- rhombohedral SnGeSeTe(11-20) [R3m], 8.4 Å film: PBEsol valence band maximum below the vacuum level 4.68 eV
- tetragonal MgPbO2 [P4mm], two-dimensional crystal, 1 layer: LDA (remark: doubtful) valence band maximum below the vacuum level 4.34 eV
- ZnSb2O4 [P42/mbc], Al substituting for Zn, 1 in 4: r²SCAN ΔE_sub -2.77 eV
- PtCu5 [P-3m1], (10-10) surface, 4.5 Å film: r²SCAN (remark: doubtful: it includes the strain energy of another functional's geometry) E_surf 1.75 J/m²
- AuGaTe2 [P3m1], (11-20) surface, 6.6 Å film: PET-OMat-S (machine-learned potential) E_surf 0.13 J/m²
- trigonal SnSi3(11-20) [P3m1], 6.0 Å film, hydrogen-capped: LAK (remark: doubtful: it includes the strain energy of another functional's geometry) surface energy referenced to the bulk and molecular H2 -0.003 J/m²
- CdMnTi2O6 [Pc], Al substituting for Cd, 1 in 4: LDA (remark: not the ground state; doubtful: the moment doesn't fit the electron count, so bands are partly filled on this k-mesh) M_tot per cell 19.64 Bohr magnetons, highest spin moment of any atom 4.649 Bohr magnetons
- trigonal InGaAsSb(11-20) [P3m1], 8.6 Å film: PBEsol valence band maximum below the vacuum level 4.88 eV
- tetragonal hafnium titanate (HfTiO4) [I-4m2]: PBEsol E_f -3.36 eV per atom; vs experiment: HfTiO4 (orthorhombic alpha-PbO2 type, disordered, Pbcn): formation enthalpy -2034 kJ/mol (powder, 298 K, oxide-melt solution calorimetry with tabulated oxide enthalpies)
- Nb [Im-3m], (110) surface, 14.0 Å film: PBE density of states N(E) averaged over approximately EF ± 0.2 eV 1.436 states/eV per atom
- monoclinic digallium triselenide(010), 17.5 Å film: PBE0@PBE computed band gap 2.88 eV; vs experiment: bulk Ga2Se3 (β, Cc): band gap 1.96 eV (300 K, indirect, electroabsorption)
- wurtzite mercuric sulfide(10-10), 10.8 Å film: WC valence band maximum below the vacuum level 5.50 eV; vs experiment: HgS (phase not stated): ionisation energy 5.9 eV (photoelectric threshold)